Simulation summary

Calculations on orthorhombic Ti4VCN4 (Immm, No. 71) (biaxial ε∥ = -1.5%, (001) plane) with r2SCAN yield a cell volume per atom of 9.3 A^3/atom.
Calculations on HfZrNi6 (P-6m2) (+2% uniaxial strain along [11-20]) with PET-OMat-S (machine-learned potential) yield a cell volume per atom of 13.1 A^3/atom.
Calculations on Sr3Fe2O5 (Immm) (+0.5% biaxial strain in the (001) plane) with MACE-MPA-0 (machine-learned potential) yield a cell volume per atom of 15.3 A^3/atom.
When unstrained Au (Fm-3m) is measured, the volume is 16.96 Å³/atom (diffraction). With EAM (force field), we obtain for dhcp Au (uniaxially strained by +1.5% along [0001]) a cell volume per atom of 17.0 A^3/atom.